First-principles data

| Compound | Symmetry | System | Functional | Remark | Calculated band gap [eV] | experiment |
|---|---|---|---|---|---|---|
| Mo₅V₂(100) surface | C2/m | 9.6-Å-thick slab | HSE06 | - | 0.00 | - |
| BaO₄PbV | Cmcm | - | HSE06 | doubtful | 0.76 | - |
| Br₆Fr₂Nb(110) surface | Fm-3m | 15.2-Å-thick slab | PBEsol | - | 0.00 | - |
| Cu₂Sn₃ | - | thin (0001)-oriented layer, around 8 Å in thickness | HSE06 | - | 0.00 | - |
| AuMgPdZn | - | thin (110)-oriented layer, thickness of about 13 Å, with substitution of the outermost Au by Pt | PBEsol | - | 0.00 | - |
| Ir₃Mn | Pm-3m | - | HSE06 | - | 0.00 | - |
| Sr2PtZn | P21/m | - | HISS | - | 0.00 | - |
| Au₂LaZn₂(100) surface | I4/mmm | 8.2-Å-thick slab | HSE06 | - | 0.00 | - |
| BiS₃Sb | C2/m | - | rev-vdW-DF2 | - | 0.54 | - |
| YAl3O6 | - | (100) film, about 10 Å thick (on the ordered crystal's own axes) | LDA | - | 2.69 | - |
| GaIr₂Zn(110) surface | P4/mmm | 6.4-Å-thick slab | r2SCAN+SOC | - | 0.00 | - |
| V₄W₅(110) surface | I4/mmm | 13.0-Å-thick slab | PBEsol+DMFT | - | 0.00 | - |
| Mg₂Pd₄Sn₃ | - | thin (001)-oriented layer, film thickness ca. 9 Å, {0001} surface in the underlying hexagonal setting | LDA | - | 0.00 | - |
| Pd3AuSn2Sb6 | R-3 | (0001) surface, 11.3 Å film | HSE06 | - | 0.00 | - |
| AgO₃Se | P2₁/m | free-standing 2D crystal, number of layers: 2 | optB86b-vdW | - | 0.00 | - |
| SrAg2Te2 | C2/c | (001) surface, 10.1 Å film | HISS | - | 2.64 | - |
| CdMgO₈Si₂Zn₂ | Pm | - | WC | - | 2.29 | - |
| IrRh2In4 | - | (10-11) film, about 8 Å thick (on the ordered crystal's own axes), with Al for the outermost In | HSE06 | - | 0.00 | - |
| CuO₃Si | Pmma | - | LAK | not the ground state | 1.66 | CuO3Si (dehydrated dioptase, R-3): band gap = 3.52 eV (powder, 300 K, UV-VIS reflectance) |
| Mo₂SSe₂Te | Cm | free-standing 2D crystal, number of layers: 2 | r2SCAN+D3(BJ) | - | 1.20 | - |
| Nb₅RhTa₄(101) surface | P4/mmm | 9.6-Å-thick slab | HSE06 | - | 0.00 | - |
| CoGa₂Ti | Cmcm | - | PBEsol | - | 0.00 | - |
| beta-Cr2N | P-31m | (10-10) surface, 4.1 Å film | HSE12s | - | 0.00 | bulk Cr2N (P-31m): band gap = 0 eV (metallic, no gap) |
| Ag₂CdS₃SiTe | Cm | - | rev-vdW-DF2 | - | 0.49 | - |